Crystal  Symmetry  Case  Method  Remark  Result  experiment
Hf<sub>8</sub>Ge(CN<sub>2</sub>)<sub>3</sub>N<sub>10</sub>  P-3m1, trigonal  -  r²SCANh  -  calculated band-gap energy 2.84 eV  -
KTaWO<sub>6</sub>  Ima2, orthorhombic  -  DD-r²SCANH with spin-orbit coupling  -  calculated band-gap energy 5.69 eV  -
Sc<sub>2</sub>BiS  Pnma, orthorhombic  -  r2SCAN meta-GGA  -  formation energy from the elements -1.48 eV per atom  -
CaTe<sub>2</sub>O<sub>5</sub>(001) surface  P2<sub>1</sub>/c, monoclinic  -  r²SCAN+rVV10  -  E<sub>surf</sub> 0.59 J m⁻²  -
Ga2Al2GeO8  C2/m  -  r2SCAN meta-GGA  -  volume per atom 10.2 Å³ per atom  -
Fe<sub>5</sub>Co<sub>6</sub>Ga  Immm, orthorhombic  -  r2SCAN meta-GGA  -  volume per atom 11.5 Å³ per atom  -
ordered In<sub>0.5</sub>Ga<sub>0.5</sub>N  Pmc2<sub>1</sub>, orthorhombic  -  r2SCAN meta-GGA  -  calculated band-gap energy 0.85 eV  In0.5Ga0.5N (alloy, wurtzite, P63mc): band gap = 1.75 eV (film, 295 K, optical absorption)
BaHfSe<sub>3</sub>  P-1, triclinic  -  HSE06 hybrid DFT  -  calculated direct gap E<sub>g</sub>^dir 0.62 eV; calculated electronic band gap E<sub>g</sub> with SOC included 0.47 eV  -
Pt<sub>17</sub>Zn<sub>4</sub>Sb<sub>2</sub>S  P4mm, tetragonal  no spin  r2SCAN meta-GGA  -  ρ<sub>calc</sub> 17.19 g/cm³; cohesive energy of the solid 4.90 eV per atom; DOS at the Fermi level 0.457 per eV per atom  -
α-Ta<sub>5</sub>Si<sub>3</sub>  I4/mcm, tetragonal  -  r2SCAN meta-GGA  -  G 125 GPa; Young's modulus of elasticity 315 GPa  -
Na12Co4(CO3)4(PO4)3(SO4)  Cm  -  r²SCAN+U  the magnetic order is undecided  magnetic moment 0.02 Bohr magnetons per atom  -
MgB<sub>2</sub>C<sub>2</sub>(010) surface  Pnnm, orthorhombic  -  r²SCAN+rVV10  -  electron affinity (semilocal DFT) 1.05 eV; ionization potential (semilocal DFT) 2.56 eV  -
LiLaSb  P-6m2  (10-11) surface  r2SCAN meta-GGA  on the Li side of (10−11), next to La and Li  E<sub>a</sub>(CH<sub>4</sub>(g) dissociative adsorption, r2SCAN) 0.54 eV; CH<sub>4</sub> dissociation barrier relative to the adsorbed molecule at the r2SCAN level 0.68 eV; transition-state energy E<sub>TS</sub> for dissociative adsorption of CH<sub>4</sub> (r²SCAN) 0.54 eV; r2SCAN final-state (FS) energy of CH<sub>4</sub> split into neighbouring adsorbates -1.40 eV  -
SnTe  Pnma, orthorhombic  -  the study of doping limits (r²SCAN+rVV10, against HSE06's band edges)  -  E<sub>C</sub> − E<sub>F</sub> at the n-type doping limit -0.19 eV; p-type Fermi level limit above E<sub>v</sub> -0.46 eV  -
Ta3Te4  P63/m  -  r²SCAN+rVV10  -  ρ<sub>calc</sub> 9.73 g/cm³; energy relative to competing phases 54 meV/atom; cohesive energy of the solid 5.35 eV per atom; DOS at the Fermi level 0.41 per eV per atom  -
Hf<sub>5</sub>Sn<sub>3</sub>(0001) surface  P6<sub>3</sub>/mcm, hexagonal  -  r2SCAN meta-GGA  on (0001), next to Hf  CH<sub>4</sub> dissociation barrier relative to the adsorbed molecule at the r2SCAN level 0.45 eV; E<sub>a</sub>(CH<sub>4</sub>(g) dissociative adsorption, r2SCAN) 0.144 eV; r2SCAN final-state (FS) energy of CH<sub>4</sub> split into neighbouring adsorbates -1.19 eV; transition-state energy E<sub>TS</sub> for dissociative adsorption of CH<sub>4</sub> (r²SCAN) 0.14 eV  -
TiTa<sub>5</sub>C<sub>6</sub>  C2/m, monoclinic  -  r2SCAN meta-GGA  -  formation energy from the elements -0.77 eV per atom  -
Ni<sub>47</sub>PdCu<sub>16</sub>  I4/mmm, tetragonal  -  r2SCAN meta-GGA  the magnetic order is undecided  magnetic moment 0.41 Bohr magnetons per atom  -
Ta<sub>2</sub>Te<sub>2</sub>Se(20-1) surface  C2/m, monoclinic  -  r²SCAN+rVV10  -  E<sub>surf</sub> 0.20 J m⁻²  -
Pb<sub>2</sub>Sb<sub>2</sub>Te<sub>5</sub>  P-3m1, trigonal  -  HSE06 hybrid DFT  -  calculated direct gap E<sub>g</sub>^dir 0.69 eV; calculated electronic band gap E<sub>g</sub> with SOC included 0.13 eV  -
BiSiTe<sub>3</sub>  P-31m, trigonal  -  r²SCAN+D4  -  G 12 GPa; Young's modulus of elasticity 29 GPa  -
Y<sub>2</sub>O<sub>2</sub>(CO<sub>3</sub>)  Cmcm, orthorhombic  -  r2SCAN meta-GGA  -  volume per atom 12.1 Å³ per atom  -
GaGeO<sub>3</sub>  C2/c, monoclinic  -  HSE06 hybrid DFT  -  volume per atom 12.2 Å³ per atom  -
NdRh3Sb2  C2/m  -  r2SCAN meta-GGA  -  G 56 GPa; Young's modulus of elasticity 148 GPa  -